First-principles data

Within MS-B86bl, beta-Si2U (space group P6/mmm) (biaxial ε_∥ = +2%, (10-10) plane) is found to have an electronic density of states near the Fermi level (within about 0.2 eV) of 1.616 states/eV per atom, a ⟨v_F⟩ of 1.869 10⁵ m/s, a spin polarization P close to the Fermi level of 48.23 %, a highest spin moment of any atom of 1.633 μB, a strain energy of 6.604 meV atom⁻¹ and an average in-plane normal stress (+ tensile, − compressive) of 3.188 GPa.

PSe5Zr4 (space group C2/m) (biaxial ε_∥ = +2.4%, (001) plane) was studied in HSE06, where its electronic density of states near the Fermi level (within about 0.2 eV) equals 0.261 states/eV per atom, its strain energy equals 12.90 meV atom⁻¹ and its average in-plane normal stress (+ tensile, − compressive) equals 3.571 GPa.

HfMoSi4Zr2 (space group Pmmm) (same cell size and shape as HfMoW2Si4) was studied in rMS-RPBEl, where its electronic density of states near the Fermi level (within about 0.2 eV) equals 0.458 states/eV per atom.

AgAu2Pd (space group Fm-3m) was studied in PBEsol, where its electronic density of states near the Fermi level (within about 0.2 eV) equals 0.281 states/eV per atom, its ⟨v_F⟩ equals 9.439 10⁵ m/s, its elastic modulus C11 equals 151.4 GPa, its elastic modulus C12 equals 165.7 GPa and its elastic modulus C44 equals 87.26 GPa.

Co2Mg3Sc2 (space group C2/m) was studied in PBEsol, where its electronic density of states near the Fermi level (within about 0.2 eV) equals 0.721 states/eV per atom.

CoPt3Si4Y2 (space group P-4m2) was studied in r2SCAN+rVV10, where its electronic density of states near the Fermi level (within about 0.2 eV) equals 0.386 states/eV per atom, its spin polarization P close to the Fermi level equals 7.19 % and its highest spin moment of any atom equals 1.139 μB.

Within r²SCAN, Sr2Pd3Sb4 (space group P-4m2) (on the lattice of Sr2Ni3Sb4) is found to have an electronic density of states near the Fermi level (within about 0.2 eV) of 0.331 states/eV per atom.

Ge2V (space group P6222) (biaxial ε_∥ = +1.2%, (11-20) plane) was studied in PBEsol, where its electronic density of states near the Fermi level (within about 0.2 eV) equals 0.651 states/eV per atom, its strain energy equals 4.519 meV atom⁻¹ and its average in-plane normal stress (+ tensile, − compressive) equals 4.135 GPa.

Within PBEsol+SOC, Ir7Ta (space group Fm-3m) is found to have an electronic density of states near the Fermi level (within about 0.2 eV) of 0.809 states/eV per atom.

NiAs-type IrSn (biaxial ε_∥ = -0.75%, (11-20) plane) was studied in LDA, where its electronic density of states near the Fermi level (within about 0.2 eV) equals 0.412 states/eV per atom, its ⟨v_F⟩ equals 7.439 10⁵ m/s, its strain energy equals 1.556 meV atom⁻¹ and its average in-plane normal stress (+ tensile, − compressive) equals -1.630 GPa.

Within LDA, V8Pt (space group I4/mmm) is found to have an electronic density of states near the Fermi level (within about 0.2 eV) of 1.025 states/eV per atom.

Within PBEsol, Pd2CdIn5 (space group Amm2) (at 3 GPa) is found to have an electronic density of states near the Fermi level (within about 0.2 eV) of 0.296 states/eV per atom.

Within PBEsol, Ag4CuIn (space group F-43m) is found to have an electronic density of states near the Fermi level (within about 0.2 eV) of 0.337 states/eV per atom.

Within PBEsol, Ca2GaNi2Sn3 (space group Cm) (P = 0.5 GPa) is found to have an electronic density of states near the Fermi level (within about 0.2 eV) of 0.360 states/eV per atom.

monoclinic NbTe2 (space group C2/m) was studied in MS-B86bl, where its electronic density of states near the Fermi level (within about 0.2 eV) equals 0.401 states/eV per atom.

Within HSE06, AsCa2PPbSn (space group P4mm) (+3% biaxial strain parallel to (001), zero out-of-plane strain) is found to have an electronic density of states near the Fermi level (within about 0.2 eV) of 0.223 states/eV per atom, a strain energy of 17.91 meV atom⁻¹ and an average in-plane normal stress (+ tensile, − compressive) of 3.186 GPa.

Within HSE06, Fe3PtNi2 (space group P3m1) (on the lattice of Ru3PtNi2) is found to have an electronic density of states near the Fermi level (within about 0.2 eV) of 0.384 states/eV per atom, a spin polarization P close to the Fermi level of -34.10 % and a highest spin moment of any atom of 3.316 μB.

Within PBEsol+SOC, CoIr4Zn (space group P4/mmm) is found to have an electronic density of states near the Fermi level (within about 0.2 eV) of 0.970 states/eV per atom, a highest spin moment of any atom of 1.231 μB and a max. abs. orbital moment on a single atom of 0.082 μB.

Within WC, AgAuEr (space group I4mm) is found to have an electronic density of states near the Fermi level (within about 0.2 eV) of 6.153 states/eV per atom, a ⟨v_F⟩ of 0.475 10⁵ m/s, a spin polarization P close to the Fermi level of -93.49 % and a highest spin moment of any atom of 2.502 μB.

Within rSCAN, Ga2SrYZn2 (space group P-3m1) is found to have an electronic density of states near the Fermi level (within about 0.2 eV) of 0.368 states/eV per atom.

Within v2-sregTM, AsMnNb (space group P-62m) (remark: not the ground state) is found to have an electronic density of states near the Fermi level (within about 0.2 eV) of 0.504 states/eV per atom, a spin polarization P close to the Fermi level of 5.53 % and a highest spin moment of any atom of 1.437 μB.

Within mBEEF, Pt5Sn2 (space group P4/mmm) is found to have an electronic density of states near the Fermi level (within about 0.2 eV) of 0.187 states/eV per atom.

CuAuSn (space group I4/mmm) (+3.6% uniaxial strain along [100]) was studied in PBEsol, where its electronic density of states near the Fermi level (within about 0.2 eV) equals 0.300 states/eV per atom, its strain energy equals 5.578 meV atom⁻¹ and its longitudinal stress in uniaxial tension (+) or compression (−) equals 2.920 GPa.

Sb (space group Im-3m) (at 2 GPa) was studied in PBEsol, where its electronic density of states near the Fermi level (within about 0.2 eV) equals 0.588 states/eV per atom and its ⟨v_F⟩ equals 14.90 10⁵ m/s.

Within MS-B86bl, AsBiSb2Ti4 (space group P2/m) (same cell size and shape as Sc4AsSb2Bi) is found to have an electronic density of states near the Fermi level (within about 0.2 eV) of 0.806 states/eV per atom.

β-RuTa was studied in LDA, where its electronic density of states near the Fermi level (within about 0.2 eV) equals 1.492 states/eV per atom and its ⟨v_F⟩ equals 3.601 10⁵ m/s.

LaNiSn (space group P63/mmc) was studied in HSE06, where its electronic density of states near the Fermi level (within about 0.2 eV) equals 0.708 states/eV per atom.

Within SCAN, Al2Ir (space group Fm-3m) (uniaxial strain ε = +1% along [111]) is found to have an electronic density of states near the Fermi level (within about 0.2 eV) of 0.394 states/eV per atom, a ⟨v_F⟩ of 8.893 10⁵ m/s, a strain energy of 0.857 meV atom⁻¹ and a longitudinal stress in uniaxial tension (+) or compression (−) of 1.646 GPa.

Hf5Sb4 (space group I4/m) was studied in PBEsol, where its electronic density of states near the Fermi level (within about 0.2 eV) equals 0.946 states/eV per atom.

CoGa5U (space group P4/mmm) (uniaxial strain ε = +2% along [001]) was studied in r²SCAN, where its electronic density of states near the Fermi level (within about 0.2 eV) equals 0.511 states/eV per atom, its strain energy equals 3.582 meV atom⁻¹ and its longitudinal stress in uniaxial tension (+) or compression (−) equals 3.432 GPa.

Within vdW-DF2, AgNiPd6 (space group P4/mmm) (uniaxial strain ε = +1% along [001]) is found to have an electronic density of states near the Fermi level (within about 0.2 eV) of 1.454 states/eV per atom, a spin polarization P close to the Fermi level of -38.64 % and a highest spin moment of any atom of 0.734 μB.

B20 GeMn was studied in HSE06, where its electronic density of states near the Fermi level (within about 0.2 eV) equals 0.429 states/eV per atom, its spin polarization P close to the Fermi level equals -5.92 % and its highest spin moment of any atom equals 3.128 μB. In experiments on it, the ordered moment is 1.81 μB (B20, for Mn, neutron powder diffraction).